ordered Ga0.5Al0.5P (space group P3m1) by GFN1-xTB (tight binding) → average volume per atom 21.9 Å3/atom
Zr2RuC (space group P63/mmc) by PET-MAD-S 1.6 (machine-learned potential) → average volume per atom 15.7 Å3/atom
Nb3Au5 (space group Im-3m) by DFT-LDA → average volume per atom 17.2 Å3/atom
hcp magnesium by DFT (PBEsol) → average volume per atom 22.4 Å3/atom [expt.: volume = 23.79 Å³/atom (diffraction)]
KF (space group Fm-3m) by DFT (PBE) → average volume per atom 19.9 Å3/atom [expt.: volume = 19.11 Å³/atom (diffraction)]
Li3Au (space group Fm-3m), +1.5% uniaxial strain along [001] by SCAN → average volume per atom 14.8 Å3/atom [expt.: unstrained Li3Au (Fm-3m): volume = 15.64 Å³/atom (diffraction)]
Sc3YN (space group Pm-3m) by DFT-LDA → average volume per atom 18.6 Å3/atom
antifluorite potassium selenide by PET-OMAD-S (machine-learned potential) → average volume per atom 36.8 Å3/atom [expt.: volume = 37.69 Å³/atom (diffraction)]
bcc calcium by DFT (PBEsol) → average volume per atom 40.4 Å3/atom [expt.: Ca (Fm-3m): volume = 43.34 Å³/atom (diffraction)]
OsZnO4 (space group P2/c) by DFT (PBEsol) → average volume per atom 10.8 Å3/atom
GaAl2SbP2 (space group P3m1) by DFT (PBE) → average volume per atom 23.7 Å3/atom
zinc-blende gallium phosphide by r2SCAN meta-GGA → average volume per atom 20.3 Å3/atom [expt.: volume = 20.24 Å³/atom (diffraction)]
Al5Mo (space group P6322) by WC → average volume per atom 15.3 Å3/atom [expt.: volume = 15.43 Å³/atom (diffraction)]
AlB3As4 (space group P-43m) by DFT (PBEsol) → average volume per atom 15.9 Å3/atom
NaN3 (space group R-3m), +3% uniaxial strain along [11-20] by DFT (PBEsol) (remark: doubtful: the cells may differ in a second way, such as a distortion that only some of them made, so their differences needn't come from the stated change) → average volume per atom 14.5 Å3/atom
CrB-type vanadium monoboride (space group Cmcm) by PET-OMat-S (machine-learned potential) → average volume per atom 9.1 Å3/atom [expt.: volume = 9.43 Å³/atom (diffraction)]
ordered Mg0.5Zn0.5O (space group P-4m2), (100) in-plane biaxial strain of -0.8% by PW91 → average volume per atom 12.2 Å3/atom
δ-TiH2 (space group Fm-3m) by DFT (PBE) → average volume per atom 7.2 Å3/atom [expt.: volume = 7.42 Å³/atom (diffraction)]
CuAu I, at 9 GPa by DFT (PBE) → average volume per atom 14.2 Å3/atom [expt.: CuAu (P4/mmm) at ambient pressure: volume = 14.39 Å³/atom (diffraction)]
white tin (tin), (001) in-plane biaxial strain of +0.8% by WC → average volume per atom 27.8 Å3/atom [expt.: unstrained Sn (I41/amd): volume = 27.05 Å³/atom (diffraction)]
B2 ZrRu (space group Pm-3m), at 2 GPa by PET-OMat-S (machine-learned potential) → average volume per atom 17.3 Å3/atom [expt.: ZrRu (Pm-3m) at ambient pressure: volume = 17.21 Å³/atom (diffraction)]
SbB3N4 (space group P-43m) by PET-OMAD-S (machine-learned potential) → average volume per atom 8.3 Å3/atom
GaBNP (space group P3m1), (0001) in-plane biaxial strain of -1.5% by DFT (PBEsol) → average volume per atom 11.4 Å3/atom
zinc-blende aluminum phosphide by GFN1-xTB (tight binding) → average volume per atom 21.5 Å3/atom
NiAs-type palladium monotelluride, at 2 GPa by DFT (PBE) → average volume per atom 21.6 Å3/atom [expt.: PdTe (P63/mmc) at ambient pressure: volume = 21.17 Å³/atom (diffraction)]
AlB2-type zirconium diboride by r²SCAN+SOC → average volume per atom 10.3 Å3/atom [expt.: volume = 10.18 Å³/atom (diffraction)]
ZnCu2Ni (space group P4/mmm) by PET-OMAD-S (machine-learned potential) → average volume per atom 11.4 Å3/atom [expt.: volume = 12.01 Å³/atom (diffraction)]
zinc-blende aluminum arsenide (space group F-43m) by DFT (PBEsol) → average volume per atom 22.8 Å3/atom [expt.: volume = 22.67 Å³/atom (diffraction)]
4H-germanium (space group P63/mmc), input structure in space group P63/mmc by GFN1-xTB (tight binding) → average volume per atom 24.4 Å3/atom [expt.: Ge (Fd-3m): volume = 22.64 Å³/atom (298 K, diffraction)]
2H-silver cobalt oxide by DFT-LDA → average volume per atom 10.3 Å3/atom
HfNbCSi (space group P4/mmm) by r2SCAN meta-GGA → average volume per atom 14.9 Å3/atom
rhodium (space group Fm-3m) by DFT (PBE) → average volume per atom 14.1 Å3/atom [expt.: volume = 13.75 Å³/atom (diffraction)]